crystal  space group  system  theory  remark  result  experiment
LiGa3Te5  P213  -  r²SCAN+rVV10  with most of the surface rearranged  weighted surface energy γ̄ (Wulff shape) 0.32 J/m²; flatness of the Wulff construction 1; elongation of the Wulff polyhedron 1; sphericity (Wulff construction) 0.95; ΔE_f (5 nm particle) -0.435 eV per atom  -
Ti₇In₂Ga₂B₈  P3̄m1  -  DFT-r2SCAN  -  formation energy from the elements -0.8 eV per atom  -
monoclinic Ga₂S₃  -  -  r²SCAN+rVV10  -  magnetic moment per atom 0.0 Bohr magnetons per atom  -
LiMoN₂  R3m  -  DFT-r2SCAN  -  incompressibility 166 GPa  -
LuThGe2  Cmcm  -  DFT-r2SCAN  -  volume 25 Å^3/atom  -
Cs2Pt2In  Immm  -  r²SCAN+rVV10  -  magnetic moment per atom 0.0 Bohr magnetons per atom  -
LiPN₂  I4̄2d  -  r²SCAN+rVV10  -  D_calc 2.97 g/cm³; energy relative to competing phases -216 meV per atom; atomisation energy per atom 4.70 eV per atom  -
Au₄Al₃  I4/mmm  -  DFT-r2SCAN  -  volume 16 Å^3/atom  -
WSi2N4  R3m  -  r²SCAN+rVV10  -  formation energy from the elements -1.2 eV per atom  -
Mn₃Al₃O₈  C2/m  -  DFT-HSE06  -  calculated band gap 2.8 eV  -
CsLa12Zn6Ge5AsO13  Pm  -  DFT-r2SCAN  -  rigidity modulus 46 GPa; Young modulus 117 GPa  -
CdI2-type GeI₂  P3̄m1  Hᵢ defect  the study of a defect (r²SCAN+rVV10, against HSE06's band edges)  -  E_form (mid-gap Fermi level, growth conditions favoring the defect) 1.61 eV; E_f(H_i⁺, E_F = E_VBM) 0.72 eV  -
In₈Ge₇O₂₄(CO₄)  Pm  -  DFT-HSE06  -  calculated band gap 3.6 eV  -
ferroelectric BaAl₂O₄  -  -  DFT-r2SCAN  -  volume 15 Å^3/atom  volume = 14.95 Å³/atom (diffraction)
Nb₅Tl₂Te₂  I4/mmm  -  r²SCAN+rVV10  -  D_calc 9.18 g/cm³; energy relative to competing phases 49 meV per atom; atomisation energy per atom 5.03 eV per atom; total density of states (TDOS) at E_F 0.96 per eV per atom  -
Sc4MgCl  P-6m2  -  r²SCAN+rVV10  -  volume 23 Å^3/atom  -
ordered SiSe₁.₅S₀.₅  I2₁2₁2₁  -  DFT-HSE06  -  calculated band gap 2.6 eV  -
CaCu5-type LaNi₅  -  -  DFT-r2SCAN  -  volume 14 Å^3/atom  volume = 14.42 Å³/atom (diffraction)
KZnScSeS₂  Cmc2₁  -  DFT-r2SCAN  -  formation energy from the elements -1.6 eV per atom  -
Cu₉Al  Pmma  -  DFT-r2SCAN  -  incompressibility 157 GPa  -
ordered Zr₂Se₀.₅S₀.₅  P4mm  -  DFT-r2SCAN  the magnetic order is undecided  magnetic moment per atom 0.0 Bohr magnetons per atom  -
Ta₂N₃  Cmcm  (011) slab  DFT-r2SCAN  -  surface formation energy 1.5 J/m²  -
Ru₂MnSn  Cmcm  -  DFT-r2SCAN  -  rigidity modulus 103 GPa; Young modulus 263 GPa  -
UW₇Sb₁₆O₄₈  P1  -  r²SCANh  -  formation energy from the elements -1.9 eV per atom  -